DFT results

X1-Lu2SiO5, Hf_Lu (site 2 of 2), 1 out of 8 | LMBJ | calculated largest gap near E_F: 4.595 eV | calculated E_gap (HOMO-LUMO): 2.190 eV [lab value: undoped Lu2SiO5 (C2/c): optical gap 6.6 eV (8 K)]
MoTe2, sheet | HSE12+SOC | IP: 5.2 eV